PBEsol+D3(BJ) run on GaB3N3P (Pmm2) finished: calculated smallest direct gap = 1.452 eV
DFT (PBEsol) run on TiSiC2 (P3m1) finished: calculated smallest direct gap = 0.934 eV
HSE06@PBE run on AlF3 (Pm-3m), +1.5% biaxial strain in the (111) plane, other dimensions held finished: calculated smallest direct gap = 10.46 eV [observed: unstrained AlF3 (R-3c): band gap = 11.0 eV (approximate value)]
HSE06@PBE run on rock salt MgSe (Fm-3m), biaxially strained by +2.4% in the (111) plane finished: calculated smallest direct gap = 3.106 eV [observed: unstrained MgSe (zinc blende, F-43m): band gap = 4.05 eV (300 K)]
GW (G0W0@PBE) run on SnGeSeTe (Pm) finished: calculated smallest direct gap = 0.824 eV
HSE06@PBE run on AuCa2N (Fm-3m) finished: calculated smallest direct gap = 1.059 eV
GW (G0W0@PBE) run on smithsonite (ZnCO3), biaxially strained by +1.6% in the (0001) plane finished: calculated smallest direct gap = 7.097 eV
PBE0@PBE run on SnHf2SiO8 (I-4m2), biaxially strained by +1.5% in the (100) plane finished: calculated smallest direct gap = 5.886 eV
DFT-LDA run on 2H delafossite AlCuO2, at 12 GPa finished: calculated smallest direct gap = 2.522 eV
PBE0 run on HfSiO4 (C2) finished: calculated smallest direct gap = 6.925 eV
r2SCAN+D3(BJ) run on SeI2 (P42/mnm) finished: calculated smallest direct gap = 1.162 eV
PBE0@PBE run on ordered ZnS0.25Se0.75 (Pm) finished: calculated smallest direct gap = 3.284 eV
DFT (PBE) run on ZrHfS2Se2, atomically thin sheet, isotropic in-plane strain of -1% finished: calculated smallest direct gap = 0.576 eV
r2SCAN+D3(BJ) run on zinc blende LiCl finished: calculated smallest direct gap = 6.905 eV [observed: LiCl (rock salt, Fm-3m): band gap = 9.4 eV (mostly low-temperature values)]
HSE06@PBE run on CuAu-I Ga0.5Al0.5As finished: calculated smallest direct gap = 1.807 eV
HSE06@PBE run on ordered In0.5Ga1.5O3 (Cm) finished: calculated smallest direct gap = 3.649 eV [observed: In0.5Ga1.5O3 (alloy, monoclinic beta-Ga2O3 type (dominant), C2/m): band gap = 4.55 eV (film)]
GW (G0W0@PBE) run on ScIn2GaN4 (Cm) finished: calculated smallest direct gap = 1.699 eV
HSE06@PBE run on Zn2CdSnO4 (Pm) finished: calculated smallest direct gap = 1.867 eV
HSE06 hybrid DFT run on ZrHf3S5Se3 (Pm), +4.5% uniaxial deformation along [100], cell otherwise fixed finished: calculated smallest direct gap = 1.308 eV
GW (G0W0@PBE) run on cubic BaSnO3 (Pm-3m) finished: calculated smallest direct gap = 1.786 eV [observed: smallest direct gap = 3.5 eV (single crystal, onset of direct absorption, approximate, ellipsometry)]
r2SCANh run on PbZrBa2O6 (P4/mmm), at 8 GPa finished: calculated smallest direct gap = 3.567 eV
DFT (PBE) run on ZrHfSiGeO8 (I-4m2) finished: calculated smallest direct gap = 4.727 eV
DFT-LDA run on ordered GaAs0.25P0.75 (P-43m), under uniaxial strain of -2.4% in the [110] direction finished: calculated smallest direct gap = 0.933 eV
DFT (PBE) run on ZrHf2SiSe8 (Cm) finished: calculated smallest direct gap = 0.685 eV